Computed values

crystal  symmetry  case  functional  remark  maximum zone-center phonon frequency (no LO-TO splitting) [1/cm]  experiment
ZrCaO₃  P3m1  +2% biaxial (0001) strain at constant perpendicular cell length  DFT-LDA  without LO-TO splitting  622  -
ZnCdSSe  P3m1  same cell size and shape as HgZnSSe  DFT (PBEsol)  without LO-TO splitting  271  -
Ca₃PSb  Pmm2  -  DFT (PBE)  without LO-TO splitting  264  -
half-Heusler NiScSb  F-43m  -  r2SCAN meta-GGA  without LO-TO splitting  244  -
CrCuTe₂  P-4m2  -  SevenNet-0 (machine-learned potential)  without LO-TO splitting  203  -
GaCu₂ScO₄  P-3m1  uniaxial [0001] strain of +1.6%, laterally clamped  DFT (PBEsol)  without LO-TO splitting  709  -
Ca₃NP  Pm-3m  -  SevenNet-0 (machine-learned potential)  without LO-TO splitting  364  -
RbSbF₆  R-3  -  DFT (PBEsol)  without LO-TO splitting  633  -
SiSn  P3m1  -  DFT-LDA  without LO-TO splitting  459  -
Ag₂Lu  I4/mmm  -  PET-OMAD-S (machine-learned potential)  without LO-TO splitting  137  -
Zn₃CdSe₄  P3m1  -  DFT (PBE)  without LO-TO splitting  223  -
LiH  Fm-3m  uniaxial [110] strain of +3%, laterally clamped  DFT-LDA  without LO-TO splitting  691  unstrained LiH (Fm-3m): highest zone-centre phonon 592.4 cm⁻¹
1T-SnSSe  -  under 3 GPa  PBE+D3(BJ)  without LO-TO splitting  312  -
Be₄CdSe₅  I-4m2  -  SevenNet-0+D3(BJ) (machine-learned potential)  without LO-TO splitting  543  -
Ga₄N₃P  P-43m  same cell size and shape as Al₄N₃P  PET-OMAD-S (machine-learned potential)  without LO-TO splitting  603  -
MoWN₂  P-6m2  (0001) in-plane biaxial strain of +1%  PET-MAD-S 1.6 (machine-learned potential)  without LO-TO splitting  505  -